[r2SCAN] ordered Sn₀.₅Ge₀.₅ [C2/m, no. 12], under 8 GPa: volume per atom = 25.7 Å^3/atom
[MACE-MPA-0 (machine-learned potential)] VFe3 [I4/mmm]: volume per atom = 11.6 Å^3/atom
[r2SCAN] In5N2P2As [Imm2]: volume per atom = 21.5 Å^3/atom
[MACE-MPA-0+D3(BJ) (machine-learned potential)] BaSr₂Ti₃O₉ [P4/mmm, no. 123]: volume per atom = 12.3 Å^3/atom
[HSE06] MgCd₃SeTe₃ [P3m1, no. 156]: volume per atom = 33.3 Å^3/atom
[HSE06+D3(BJ)] ZrSn₂S₄Se₂ [Cm, no. 8]: volume per atom = 22.9 Å^3/atom
[r2SCAN] MgZnO2 [Pmmn], +1.5% biaxial strain in the (100) plane: volume per atom = 9.7 Å^3/atom
[optPBE-vdW] Ca2TiO4 [I4/mmm]: volume per atom = 12.7 Å^3/atom
[r2SCAN] B₂PSb [C2/m, no. 12]: volume per atom = 12.9 Å^3/atom
[PET-OMAD-S (machine-learned potential)] Li₂AgSn [F4̄3m, no. 216]: volume per atom = 17.0 Å^3/atom [observed: volume = 17.58 Å³/atom (diffraction)]
[HSE12] Fr2WOCl5 [I4mm], +3% biaxial strain in the (001) plane: volume per atom = 33.6 Å^3/atom
[r2SCAN+rVV10] YCuSnSe2S [Cc], -1.2% biaxial strain in the (100) plane: volume per atom = 22.9 Å^3/atom